Relaxed structures from a DFT study of Ca on Ce's site in CeO2 (Fm-3m)

They can include metastable forms and reference structures, such as a clean host or a free molecule. Learned potentials proposed many of the starting structures, and made any amorphous part.

A periodic cell (CaCe19O40), relaxed in HSE06 with forces of up to 0.19 eV/Å left:
60
Lattice="-2.7188 5.4377 8.1565 8.1565 5.4377 2.7188 -8.1565 5.4377 -2.7188" pbc="T T T"
O -4.072 6.84 -1.342
Ce -2.692 2.679 -0.019
Ce -5.382 5.344 -0.016
Ce 0.02 5.439 0.018
Ce -2.713 8.146 0.031
Ca -0.181 10.678 0.001
O 1.366 1.346 0.714
O -6.801 6.788 1.034
O -4.081 4.062 1.328
O -1.369 4.075 1.323
O 1.373 4.065 1.396
O 4.095 4.159 1.393
O -4.078 6.769 1.368
O 1.347 6.779 1.35
O -1.461 9.41 1.425
O -4.132 9.509 1.365
O -1.344 6.757 1.485
O 1.405 9.448 1.456
Ce -0.102 2.76 2.695
Ce -2.729 5.443 2.736
Ce 2.701 5.463 2.721
Ce -5.427 8.164 2.675
Ce 0.009 8.173 2.745
Ce -2.704 10.874 2.707
O -1.353 4.09 4.014
O -4.073 6.83 4.044
O -9.458 9.458 3.999
O 1.321 4.072 4.127
O 1.358 6.788 4.058
O 4.063 6.787 4.062
O -4.066 9.523 4.086
O -1.353 9.549 4.078
O 1.369 9.511 4.134
O -6.76 9.556 4.099
O -4.082 12.248 4.094
O -1.354 12.259 4.127
O 6.741 6.824 4.155
O -1.363 6.807 4.387
Ce -2.788 8.223 5.443
Ce 2.736 8.154 5.432
Ce -5.427 10.908 5.448
Ce -0.015 10.894 5.404
Ce 0.053 5.363 5.459
Ce -2.728 13.607 5.467
O -4.122 6.837 6.723
O 1.352 12.285 6.654
O 1.365 6.847 6.767
O -6.76 9.542 6.783
O -4.056 9.526 6.789
O -1.31 9.52 6.771
O 4.114 9.546 6.756
O 1.429 9.59 6.811
O -1.362 12.214 6.824
O -4.069 12.198 6.861
O -1.352 6.792 7.404
Ce -0.029 13.612 8.145
Ce 0.164 8.331 8.16
Ce 2.772 10.918 8.155
O 3.998 9.412 9.427
O 1.336 12.273 9.47

A periodic cell (CaCe19O40, charge -1, net moment 1 μB), relaxed in HSE06:
60
Lattice="-2.7188 5.4377 8.1565 8.1565 5.4377 2.7188 -8.1565 5.4377 -2.7188" pbc="T T T"
O -6.723 6.855 -1.306
Ce -2.702 2.707 -0.002
Ce -5.454 5.431 -0.013
Ce -2.689 8.172 0.013
Ca -0.076 10.847 0.077
O -4.079 4.075 1.345
O -1.35 4.088 1.324
O -4.078 6.799 1.347
O -1.35 6.775 1.346
O 1.361 4.096 1.358
O 4.056 4.088 1.382
O -6.804 6.776 1.381
O 1.354 6.785 1.355
O 4.057 6.807 1.371
O -4.098 9.523 1.362
O -1.422 9.452 1.435
O 1.422 9.452 1.433
Ce -0.01 2.687 2.697
Ce -2.709 5.435 2.692
Ce 2.719 5.45 2.722
Ce -5.444 8.145 2.703
Ce -0.008 8.17 2.712
Ce -2.705 10.884 2.712
O -1.359 4.069 4.036
O -4.079 6.801 4.04
O -9.467 9.615 4.025
O 1.36 4.059 4.064
O -1.367 6.803 4.068
O 1.362 6.791 4.071
O 4.058 6.799 4.08
O 6.733 6.852 4.144
O -6.77 9.513 4.06
O -4.075 9.511 4.077
O -1.363 9.531 4.107
O 1.35 9.516 4.123
O -1.353 12.227 4.11
O -4.077 12.256 4.087
Ce 0.042 5.394 5.386
Ce -2.791 8.167 5.397
Ce 2.719 8.164 5.443
Ce -5.429 10.889 5.433
Ce -2.735 13.625 5.443
Ce 0.001 10.871 5.454
O -4.13 6.865 6.724
O -1.319 6.739 6.756
O 1.364 6.808 6.792
O -1.348 9.42 6.808
O -6.776 9.531 6.773
O -4.068 9.541 6.774
O 1.377 9.524 6.832
O 4.093 9.532 6.773
O -6.759 12.242 6.789
O -4.054 12.224 6.795
O 1.362 12.239 6.81
O -1.355 12.26 6.814
Ce 0.04 8.167 8.242
Ce -2.71 10.873 8.153
Ce 2.737 10.883 8.171
Ce -0.003 13.623 8.182
O 4.015 9.454 9.457

A periodic cell (CaCe19O40, charge -2), relaxed in HSE06:
60
Lattice="-2.7188 5.4377 8.1565 8.1565 5.4377 2.7188 -8.1565 5.4377 -2.7188" pbc="T T T"
O -6.731 6.855 -1.296
Ca 0.002 0.001 0.001
Ce -2.704 2.698 -0.005
Ce -5.447 5.439 -0.02
Ce 0.002 5.439 0.001
Ce -2.704 8.179 -0.006
O -4.081 4.072 1.35
O -1.362 4.091 1.342
O -1.362 6.787 1.342
O 1.342 4.09 1.363
O 4.051 4.086 1.378
O -6.796 6.79 1.386
O -4.081 6.805 1.351
O 1.342 6.787 1.364
O 4.051 6.792 1.377
O -4.104 9.524 1.36
O -1.422 9.46 1.426
O 1.426 9.459 1.423
Ce -0.005 2.699 2.705
Ce -2.721 5.439 2.701
Ce 2.701 5.439 2.722
Ce -5.437 8.157 2.72
Ce -0.005 8.178 2.705
Ce -2.697 10.877 2.709
O -9.451 9.459 4.014
O -1.376 4.085 4.051
O 1.351 4.072 4.083
O -4.077 6.79 4.053
O -1.376 6.792 4.051
O 1.351 6.805 4.083
O 4.053 6.79 4.079
O 6.735 6.855 4.144
O -6.77 9.525 4.079
O -4.067 9.51 4.076
O -1.341 9.523 4.107
O 1.36 9.525 4.106
O -4.068 12.243 4.075
O -1.34 12.229 4.107
Ce -0.02 5.438 5.448
Ce 2.72 8.158 5.438
Ce -5.417 10.876 5.434
Ce -2.712 8.136 5.452
Ce 0.005 10.876 5.458
Ce -2.712 13.616 5.452
O -4.143 6.855 6.735
O -1.295 6.855 6.732
O 1.386 6.79 6.798
O -6.768 9.524 6.78
O -4.059 9.527 6.795
O -1.356 9.527 6.816
O 1.364 9.509 6.807
O 4.079 9.525 6.772
O -6.768 12.229 6.78
O -4.06 12.224 6.795
O -1.356 12.224 6.816
O 1.364 12.242 6.808
Ce -0.014 8.137 8.163
Ce 2.73 10.876 8.178
Ce -0.013 13.615 8.163
O 4.014 9.459 9.453

A periodic cell (CaCe19O40, charge -1, net moment 1 μB), relaxed in HSE06:
60
Lattice="-2.7188 5.4377 8.1565 8.1565 5.4377 2.7188 -8.1565 5.4377 -2.7188" pbc="T T T"
O -6.76 6.833 -1.333
Ce -2.689 2.674 -0.014
Ce -5.385 5.342 0.003
Ce 0.006 5.44 0.008
Ce -2.715 8.161 -0.001
O -6.781 6.814 1.237
O -4.079 4.05 1.344
O -1.374 4.101 1.355
O 1.343 4.074 1.371
O 4.057 4.094 1.359
O -4.068 6.776 1.361
O -1.354 6.788 1.376
O 1.34 6.786 1.36
O -4.125 9.503 1.35
O -1.434 9.455 1.419
O 1.435 9.467 1.419
Ce -0.097 2.767 2.731
Ce 2.693 5.438 2.717
Ce -2.729 5.46 2.722
Ce -5.437 8.164 2.693
Ce -0.005 8.177 2.713
Ce -2.7 10.867 2.704
O -9.46 9.461 4.015
O -1.388 4.101 4.055
O 1.316 4.091 4.106
O -4.079 6.803 4.055
O -1.369 6.809 4.128
O 1.355 6.808 4.077
O 4.068 6.771 4.066
O 6.753 6.857 4.137
O -6.768 9.536 4.091
O -4.061 9.511 4.076
O -1.339 9.538 4.097
O 1.374 9.524 4.106
O -4.065 12.236 4.078
O -1.349 12.253 4.113
Ce 2.731 8.142 5.436
Ce -5.414 10.875 5.435
Ce -0.005 10.887 5.425
Ce -0.01 5.439 5.48
Ce -2.721 8.145 5.472
Ce -2.73 13.611 5.464
O -4.139 6.833 6.734
O 1.355 12.252 6.733
O 1.393 6.809 6.792
O -6.746 9.507 6.79
O -4.041 9.513 6.798
O -1.331 9.541 6.795
O 1.374 9.529 6.797
O 4.077 9.527 6.77
O -6.792 12.23 6.795
O -4.075 12.208 6.81
O -1.364 12.225 6.816
O -1.304 6.851 6.878
Ce 0.048 8.204 8.12
Ce -0.02 13.611 8.146
Ca -2.794 16.231 8.125
Ce 2.737 10.883 8.164
O 4.013 9.445 9.455
O 1.328 12.23 9.499

A periodic cell (CaCe19O40, charge +2), relaxed in HSE06 with forces of up to 0.15 eV/Å left:
60
Lattice="-2.7188 5.4377 8.1565 8.1565 5.4377 2.7188 -8.1565 5.4377 -2.7188" pbc="T T T"
O -4.275 6.851 -1.341
Ce -2.627 2.71 -0.021
Ce 0.019 5.46 0.014
Ce -2.759 8.112 0.042
Ca -0.19 10.445 0.022
Ce -5.371 5.296 0.067
O 1.053 1.389 0.607
O -6.813 6.782 1.089
O -1.361 4.082 1.332
O 1.429 6.784 1.344
O -4.153 9.493 1.347
O -4.066 4.035 1.353
O 1.393 4.063 1.386
O 4.109 4.168 1.377
O -4.048 6.747 1.384
O -1.512 9.36 1.447
O -1.291 6.739 1.471
O 1.402 9.459 1.473
Ce -2.699 5.454 2.744
Ce 2.757 5.472 2.718
Ce -5.438 8.155 2.68
Ce -2.715 10.85 2.696
Ce -0.083 2.799 2.754
Ce 0.038 8.145 2.762
O -1.345 4.101 4.035
O -9.437 9.47 4.013
O -4.045 9.555 4.048
O 1.327 4.072 4.112
O 1.442 6.777 4.061
O 4.191 6.771 4.069
O 6.952 6.825 4.082
O -4.088 6.86 4.08
O -6.732 9.553 4.093
O -1.337 9.576 4.064
O -4.194 12.263 4.104
O -1.414 12.273 4.08
O 1.38 9.491 4.162
O -1.326 6.825 4.335
Ce 0.076 5.345 5.409
Ce 2.75 8.15 5.438
Ce -2.758 8.292 5.363
Ce -0.012 10.926 5.388
Ce -2.751 13.59 5.448
Ce -5.483 10.901 5.46
O 1.323 12.291 6.663
O -3.866 6.842 6.784
O 1.15 6.867 6.789
O -6.754 9.543 6.802
O -4.054 9.53 6.764
O -1.279 9.52 6.764
O 1.47 9.613 6.834
O 4.136 9.563 6.756
O -1.41 12.222 6.797
O -4.17 12.177 6.87
O -1.694 6.825 7.489
Ce 2.823 10.909 8.144
Ce 0.005 13.608 8.136
Ce 0.188 8.439 8.157
O 3.979 9.377 9.408
O 1.497 12.276 9.46

A periodic cell (CaCe19O40, charge +2), relaxed in HSE06:
60
Lattice="-2.7188 5.4377 8.1565 8.1565 5.4377 2.7188 -8.1565 5.4377 -2.7188" pbc="T T T"
O -4.054 4.116 -1.343
O -4.156 6.847 -1.322
Ce -2.72 2.744 0.025
Ce 0.011 5.439 0.008
Ce -2.737 8.12 0.045
Ce -5.377 5.316 0.062
Ca -0.168 10.489 0.056
O 1.328 1.297 0.649
O -6.819 6.775 1.044
O -1.384 4.088 1.342
O 1.415 6.752 1.341
O -4.151 9.518 1.331
O 1.366 4.004 1.372
O -4.076 4.062 1.363
O -4.064 6.769 1.434
O -1.499 9.366 1.44
O -1.309 6.74 1.475
O 1.401 9.445 1.47
Ce -0.121 2.779 2.729
Ce 2.718 5.454 2.711
Ce 0.034 8.143 2.747
Ce -5.428 8.174 2.692
Ce -2.714 10.9 2.658
Ce -2.708 5.468 2.769
O -1.353 4.11 4.033
O -9.432 9.479 4.017
O -4.04 9.568 4.035
O 1.317 4.062 4.112
O 1.38 6.758 4.057
O 4.075 6.804 4.053
O 6.788 6.821 4.066
O -6.733 9.544 4.098
O -1.335 9.594 4.053
O -4.135 12.271 4.098
O -1.385 12.289 4.084
O -4.098 6.872 4.158
O 1.378 9.489 4.151
O -1.348 6.843 4.342
Ce -2.724 8.357 5.33
Ce 0.074 5.341 5.414
Ce 2.726 8.133 5.44
Ce -0.01 10.931 5.38
Ce -5.454 10.916 5.463
Ce -2.741 13.601 5.469
O 1.333 12.275 6.633
O -3.971 6.85 6.78
O 1.255 6.85 6.788
O -4.061 9.532 6.756
O -1.292 9.495 6.75
O 1.442 9.591 6.82
O 4.112 9.564 6.765
O -1.389 12.216 6.804
O -4.11 12.194 6.867
O -1.497 6.78 7.504
Ce 2.756 10.853 8.118
Ce 0.005 13.605 8.136
Ce 0.191 8.38 8.16
O 3.982 9.406 9.423
O 1.475 12.288 9.436
O 1.37 9.6 9.518

A periodic cell (CaCe19O40, charge +1, net moment 1 μB), relaxed in DD-RSH-CAM with forces of up to 0.11 eV/Å left:
60
Lattice="-2.7188 5.4377 8.1565 8.1565 5.4377 2.7188 -8.1565 5.4377 -2.7188" pbc="T T T"
O -4.135 6.846 -1.347
Ce -2.655 2.684 -0.033
Ce 0.016 5.445 0.021
Ce -2.719 8.137 0.045
Ca -0.222 10.616 0.01
Ce -5.355 5.303 0.067
O 1.344 1.328 0.659
O -6.801 6.792 1.05
O -1.363 4.084 1.325
O 1.375 6.775 1.347
O 1.389 4.029 1.383
O -4.07 4.07 1.354
O 4.114 4.174 1.385
O -4.061 6.767 1.38
O -1.482 9.401 1.429
O -4.14 9.514 1.35
O -1.324 6.759 1.489
O 1.409 9.464 1.472
Ce -0.126 2.774 2.745
Ce -2.713 5.45 2.744
Ce 2.73 5.486 2.715
Ce -5.433 8.17 2.672
Ce 0.028 8.177 2.742
Ce -2.705 10.888 2.688
O -1.337 4.086 4.016
O -4.075 6.847 4.031
O -9.445 9.479 3.998
O 1.318 4.089 4.123
O 1.39 6.787 4.052
O 4.093 6.799 4.062
O -4.065 9.53 4.065
O -6.748 9.566 4.098
O -1.349 9.567 4.059
O -4.121 12.258 4.104
O -1.373 12.265 4.129
O 6.786 6.834 4.156
O 1.378 9.507 4.159
O -1.357 6.809 4.384
Ce 0.084 5.35 5.409
Ce 2.747 8.149 5.445
Ce -2.809 8.278 5.361
Ce -0.019 10.911 5.402
Ce -5.458 10.915 5.462
Ce -2.743 13.608 5.485
O 1.342 12.3 6.647
O -4.064 6.864 6.717
O 1.297 6.87 6.771
O -6.756 9.544 6.8
O -1.291 9.481 6.767
O -4.055 9.552 6.773
O 1.452 9.608 6.83
O 4.134 9.555 6.769
O -1.377 12.211 6.825
O -4.097 12.21 6.873
O -1.377 6.766 7.515
Ce -0.019 13.623 8.14
Ce 0.23 8.417 8.166
Ce 2.813 10.949 8.153
O 3.989 9.416 9.427
O 1.38 12.276 9.467

A periodic cell (CaCe19O40), relaxed in DD-RSH-CAM:
60
Lattice="-2.7188 5.4377 8.1565 8.1565 5.4377 2.7188 -8.1565 5.4377 -2.7188" pbc="T T T"
O -4.076 6.826 -1.342
Ce -2.689 2.686 -0.022
Ce -5.381 5.341 0
Ce 0.016 5.446 0.019
Ce -2.71 8.155 0.031
Ca -0.166 10.695 -0.003
O 1.371 1.351 0.712
O -6.794 6.8 1.028
O -4.085 4.088 1.333
O -1.371 4.082 1.316
O 1.352 6.77 1.347
O 1.368 4.062 1.401
O 4.097 4.145 1.395
O -4.07 6.785 1.377
O -1.462 9.42 1.418
O -4.129 9.521 1.364
O -1.342 6.763 1.489
O 1.415 9.432 1.467
Ce -0.107 2.759 2.701
Ce -2.727 5.44 2.736
Ce 2.708 5.468 2.717
Ce -5.426 8.167 2.679
Ce 0.016 8.176 2.738
Ce -2.705 10.874 2.7
O -1.347 4.077 4.004
O -4.076 6.814 4.04
O 1.364 6.795 4.048
O -9.447 9.448 3.983
O 1.32 4.088 4.141
O 4.061 6.803 4.059
O -6.758 9.55 4.109
O -4.066 9.501 4.087
O -1.354 9.54 4.064
O 1.365 9.517 4.142
O -4.087 12.236 4.097
O -1.354 12.245 4.128
O 6.733 6.84 4.167
O -1.371 6.794 4.396
Ce -2.799 8.225 5.432
Ce 2.732 8.153 5.435
Ce -0.022 10.889 5.408
Ce 0.057 5.362 5.459
Ce -5.436 10.902 5.452
Ce -2.727 13.599 5.47
O 1.348 12.28 6.644
O -4.133 6.859 6.718
O 1.363 6.844 6.762
O -6.762 9.534 6.788
O -4.061 9.541 6.786
O -1.313 9.522 6.766
O 4.116 9.53 6.757
O 1.427 9.579 6.82
O -1.366 12.214 6.827
O -4.07 12.211 6.864
O -1.346 6.8 7.405
Ce -0.028 13.605 8.143
Ce 0.159 8.325 8.164
Ce 2.775 10.909 8.154
O 3.999 9.425 9.421
O 1.341 12.259 9.467

A periodic cell (CaCe19O40, charge -1, net moment 1 μB), relaxed in DD-RSH-CAM:
60
Lattice="-2.7188 5.4377 8.1565 8.1565 5.4377 2.7188 -8.1565 5.4377 -2.7188" pbc="T T T"
O -6.735 6.854 -1.349
Ce -2.694 2.705 -0.004
Ce -5.455 5.423 -0.026
Ce -2.689 8.171 0.017
Ca -0.069 10.782 0.08
O -4.078 4.078 1.346
O -1.353 4.075 1.322
O 1.361 4.1 1.372
O 4.061 4.098 1.388
O -6.802 6.773 1.35
O -4.077 6.799 1.351
O -1.35 6.768 1.372
O 1.362 6.789 1.353
O 4.092 6.806 1.369
O -1.427 9.44 1.433
O -4.106 9.527 1.362
O 1.416 9.45 1.441
Ce -0.014 2.671 2.677
Ce -2.715 5.433 2.702
Ce 2.724 5.465 2.725
Ce -5.439 8.134 2.698
Ce -0.001 8.162 2.727
Ce -2.707 10.886 2.705
O -1.355 4.073 4.027
O -4.08 6.808 4.042
O -9.452 9.482 4.007
O 1.35 4.053 4.079
O -1.355 6.801 4.11
O 1.369 6.772 4.066
O 4.06 6.804 4.08
O 6.732 6.837 4.142
O -6.765 9.525 4.06
O -4.079 9.519 4.069
O -1.366 9.536 4.097
O 1.348 9.502 4.129
O -1.36 12.232 4.106
O -4.11 12.251 4.087
Ce 0.03 5.332 5.388
Ce -2.793 8.208 5.394
Ce 2.706 8.161 5.445
Ce -5.447 10.899 5.437
Ce -0.003 10.876 5.458
Ce -2.724 13.617 5.46
O -4.069 6.866 6.734
O 1.305 6.816 6.782
O -1.311 6.852 6.753
O -6.783 9.538 6.772
O -1.344 9.502 6.808
O 1.39 9.534 6.839
O 4.099 9.535 6.774
O -4.079 9.551 6.771
O -4.056 12.23 6.81
O -1.357 12.227 6.814
O 1.36 12.248 6.793
O -6.76 12.25 6.789
Ce -2.706 10.88 8.153
Ce 2.759 10.885 8.173
Ce -0.014 13.618 8.163
Ce 0.039 8.208 8.254
O 4.011 9.458 9.46

A periodic cell (CaCe19O40, charge -2), relaxed in DD-RSH-CAM with forces of up to 0.15 eV/Å left:
60
Lattice="-2.7188 5.4377 8.1565 8.1565 5.4377 2.7188 -8.1565 5.4377 -2.7188" pbc="T T T"
O -6.731 6.855 -1.295
Ca 0.001 0.001 0.001
Ce -2.703 2.698 -0.005
Ce -5.447 5.438 -0.02
Ce 0.002 5.439 0.001
Ce -2.703 8.179 -0.005
O -1.361 4.091 1.342
O -1.361 6.787 1.342
O -4.08 4.072 1.351
O 1.343 4.09 1.362
O 4.052 4.086 1.378
O -6.796 6.79 1.384
O -4.08 6.805 1.351
O 1.342 6.787 1.363
O 4.052 6.792 1.377
O -4.102 9.524 1.36
O -1.423 9.459 1.426
O 1.426 9.458 1.424
Ce -0.005 2.698 2.704
Ce -2.721 5.439 2.701
Ce 2.701 5.438 2.723
Ce -5.436 8.157 2.72
Ce -0.005 8.179 2.704
Ce -2.696 10.877 2.709
O -9.451 9.458 4.014
O -1.376 4.085 4.052
O 1.351 4.072 4.083
O -4.077 6.79 4.054
O -1.376 6.791 4.051
O 1.352 6.805 4.082
O 4.054 6.789 4.078
O 6.735 6.856 4.145
O -6.771 9.525 4.079
O -4.068 9.51 4.076
O -1.341 9.523 4.106
O 1.36 9.525 4.104
O -4.068 12.243 4.075
O -1.34 12.229 4.106
Ce -0.021 5.438 5.448
Ce 2.72 8.158 5.438
Ce -5.417 10.877 5.434
Ce -2.712 8.135 5.453
Ce 0.005 10.876 5.458
Ce -2.712 13.616 5.453
O -4.143 6.856 6.735
O -1.295 6.856 6.733
O 1.384 6.79 6.798
O -6.769 9.524 6.78
O -4.06 9.527 6.795
O -1.357 9.527 6.815
O 1.364 9.509 6.806
O 4.079 9.525 6.773
O -6.769 12.229 6.78
O -4.06 12.224 6.796
O -1.356 12.224 6.815
O 1.363 12.243 6.807
Ce -0.014 8.137 8.163
Ce 2.73 10.876 8.179
Ce -0.014 13.616 8.162
O 4.014 9.458 9.452

A periodic cell (CaCe19O40, charge -1, net moment 1 μB), relaxed in DD-RSH-CAM:
60
Lattice="-2.7188 5.4377 8.1565 8.1565 5.4377 2.7188 -8.1565 5.4377 -2.7188" pbc="T T T"
O -4.086 6.793 -1.362
O -6.754 6.843 -1.318
Ce -2.681 2.668 -0.016
Ce -5.38 5.33 0.021
Ce 0.006 5.442 0.009
Ce -2.721 8.159 -0.003
O -4.081 4.053 1.345
O -6.776 6.822 1.256
O -4.127 9.502 1.347
O -1.375 4.101 1.356
O 1.344 4.068 1.372
O 4.058 4.095 1.357
O -4.065 6.773 1.369
O -1.352 6.789 1.37
O 1.341 6.783 1.36
O -1.441 9.452 1.415
O 1.438 9.467 1.424
Ce -0.106 2.774 2.75
Ce 2.694 5.439 2.715
Ce -2.727 5.464 2.723
Ce -5.442 8.165 2.7
Ce -0.005 8.178 2.706
Ce -2.696 10.861 2.7
O -9.459 9.458 4.009
O -1.388 4.095 4.055
O 1.316 4.1 4.111
O -4.079 6.801 4.058
O -1.372 6.802 4.11
O 1.359 6.815 4.075
O 4.072 6.773 4.069
O 6.761 6.862 4.144
O -6.773 9.534 4.1
O -4.063 9.512 4.075
O -1.334 9.536 4.089
O 1.376 9.528 4.109
O -4.068 12.237 4.079
O -1.349 12.249 4.116
Ce 2.736 8.138 5.436
Ce -5.415 10.869 5.44
Ce -0.003 10.893 5.425
Ce -0.014 5.446 5.483
Ce -2.716 8.143 5.468
Ce -2.734 13.61 5.468
O -4.143 6.835 6.729
O 1.354 12.248 6.74
O 1.396 6.807 6.79
O -1.298 6.866 6.843
O -6.744 9.508 6.798
O -4.038 9.511 6.801
O 1.37 9.518 6.798
O 4.077 9.527 6.769
O -1.329 9.55 6.792
O -4.079 12.208 6.808
O -1.368 12.23 6.819
Ce 0.051 8.207 8.096
Ce -0.021 13.612 8.148
Ca -2.8 16.223 8.103
Ce 2.734 10.882 8.164
O 4.006 9.44 9.448
O 1.33 12.228 9.503

A periodic cell (CaCe19O40, charge +2), relaxed in DD-RSH-CAM with forces of up to 0.13 eV/Å left:
60
Lattice="-2.7188 5.4377 8.1565 8.1565 5.4377 2.7188 -8.1565 5.4377 -2.7188" pbc="T T T"
O -4.256 6.839 -1.353
Ce -2.623 2.697 -0.037
Ce 0.008 5.453 0.019
Ca -0.237 10.491 0.015
Ce -5.361 5.281 0.084
Ce -2.749 8.115 0.053
O 1.208 1.329 0.604
O -6.814 6.785 1.072
O -1.368 4.085 1.328
O 1.406 6.774 1.346
O -4.155 9.503 1.345
O -4.071 4.043 1.363
O 1.389 4.018 1.381
O 4.118 4.176 1.387
O -4.053 6.753 1.38
O -1.514 9.37 1.434
O -1.301 6.746 1.478
O 1.397 9.473 1.469
Ce -2.706 5.453 2.746
Ce 2.75 5.488 2.72
Ce -5.44 8.156 2.673
Ce -2.71 10.863 2.69
Ce -0.118 2.792 2.767
Ce 0.035 8.154 2.754
O -1.346 4.086 4.028
O -9.441 9.492 4.011
O -4.058 9.55 4.044
O 1.323 4.084 4.118
O 1.427 6.787 4.055
O 4.156 6.781 4.065
O 6.9 6.825 4.114
O -4.086 6.852 4.053
O -6.738 9.554 4.098
O -1.342 9.567 4.052
O -4.18 12.265 4.108
O -1.407 12.259 4.106
O 1.375 9.499 4.163
O -1.339 6.815 4.35
Ce -2.793 8.299 5.338
Ce 0.086 5.34 5.395
Ce 2.752 8.149 5.438
Ce -0.02 10.924 5.385
Ce -5.491 10.9 5.467
Ce -2.761 13.59 5.47
O 1.321 12.301 6.65
O -3.94 6.855 6.748
O 1.181 6.865 6.786
O -6.756 9.533 6.805
O -4.061 9.546 6.761
O -1.285 9.477 6.761
O 1.476 9.623 6.833
O 4.142 9.555 6.763
O -1.407 12.214 6.811
O -4.155 12.193 6.879
O -1.518 6.762 7.527
Ce 2.835 10.935 8.149
Ce -0.009 13.614 8.135
Ce 0.233 8.472 8.158
O 3.978 9.389 9.411
O 1.452 12.275 9.457

A periodic cell (CaCe19O40, charge +2, net moment 2 μB), relaxed in DD-RSH-CAM with forces of up to 0.43 eV/Å left:
60
Lattice="-2.7188 5.4377 8.1565 8.1565 5.4377 2.7188 -8.1565 5.4377 -2.7188" pbc="T T T"
O -4.22 6.862 -1.351
Ce -2.639 2.677 -0.037
Ce 0.011 5.434 0.02
Ca -0.312 10.484 0.02
Ce -5.355 5.281 0.086
Ce -2.749 8.088 0.061
O 1.227 1.336 0.584
O -6.817 6.78 1.065
O -1.358 4.066 1.329
O 1.398 6.769 1.347
O -4.161 9.496 1.346
O -4.066 4.043 1.357
O 1.41 3.967 1.37
O 4.144 4.206 1.393
O -4.058 6.743 1.38
O -1.524 9.349 1.447
O -1.304 6.729 1.48
O 1.375 9.507 1.462
Ce -2.703 5.439 2.744
Ce 2.743 5.485 2.723
Ce -5.445 8.167 2.672
Ce -2.714 10.877 2.688
Ce -0.134 2.774 2.766
Ce 0.03 8.159 2.753
O -1.339 4.079 4.031
O -4.075 6.864 4.036
O -9.463 9.53 4.023
O 1.316 4.086 4.11
O 1.412 6.783 4.052
O 4.121 6.781 4.062
O 6.836 6.795 4.138
O -4.067 9.548 4.057
O -6.747 9.572 4.091
O -1.344 9.572 4.056
O -4.159 12.268 4.111
O -1.397 12.26 4.12
O 1.379 9.493 4.159
O -1.343 6.811 4.356
Ce -2.797 8.296 5.329
Ce 0.089 5.346 5.392
Ce 2.76 8.145 5.434
Ce -0.016 10.927 5.385
Ce -5.476 10.902 5.467
Ce -2.76 13.599 5.478
O 1.319 12.322 6.648
O -3.99 6.83 6.727
O 1.218 6.893 6.779
O -1.261 9.432 6.766
O -6.763 9.548 6.798
O -4.053 9.529 6.765
O 1.497 9.647 6.818
O 4.152 9.563 6.765
O -1.401 12.209 6.817
O -4.141 12.172 6.883
O -1.498 6.772 7.533
Ce 2.851 10.977 8.149
Ce -0.013 13.627 8.135
Ce 0.321 8.507 8.159
O 3.968 9.368 9.409
O 1.425 12.294 9.461

A periodic cell (CaCe19O40, charge +2, net moment 2 μB), relaxed in HSE06 with forces of up to 0.32 eV/Å left:
60
Lattice="-2.7188 5.4377 8.1565 8.1565 5.4377 2.7188 -8.1565 5.4377 -2.7188" pbc="T T T"
O -4.219 6.875 -1.346
Ce -2.641 2.675 -0.029
Ce 0.014 5.423 0.017
Ca -0.309 10.493 0.021
Ce -5.362 5.296 0.073
Ce -2.751 8.088 0.056
O 1.247 1.316 0.591
O -6.823 6.769 1.07
O -1.349 4.056 1.332
O -4.161 9.493 1.347
O -4.057 4.03 1.351
O 1.412 3.97 1.368
O 4.14 4.221 1.39
O -4.066 6.736 1.376
O 1.389 6.774 1.353
O -1.313 6.72 1.477
O -1.519 9.337 1.453
O 1.377 9.515 1.457
Ce -2.702 5.439 2.743
Ce 2.732 5.48 2.724
Ce -5.448 8.172 2.667
Ce -2.716 10.881 2.698
Ce -0.12 2.766 2.76
Ce 0.022 8.15 2.757
O -1.341 4.094 4.039
O -4.073 6.874 4.035
O -9.468 9.535 4.028
O 1.313 4.075 4.1
O 1.406 6.775 4.061
O 4.122 6.774 4.059
O 6.847 6.783 4.136
O 1.38 9.486 4.15
O -6.759 9.578 4.086
O -4.073 9.563 4.056
O -1.348 9.581 4.069
O -4.156 12.273 4.104
O -1.398 12.276 4.122
O -1.34 6.827 4.352
Ce -2.794 8.286 5.347
Ce 0.078 5.359 5.396
Ce 2.759 8.151 5.429
Ce -0.015 10.928 5.387
Ce -5.471 10.907 5.459
Ce -2.755 13.601 5.472
O -3.981 6.81 6.731
O 1.326 12.326 6.652
O 1.226 6.9 6.785
O -1.267 9.43 6.772
O -4.05 9.517 6.768
O -6.762 9.557 6.798
O 4.147 9.572 6.763
O 1.491 9.659 6.811
O -1.395 12.207 6.82
O -4.14 12.159 6.877
O -1.477 6.753 7.527
Ce 2.844 10.984 8.145
Ce -0.016 13.631 8.14
Ce 0.309 8.499 8.158
O 3.968 9.352 9.412
O 1.42 12.31 9.46
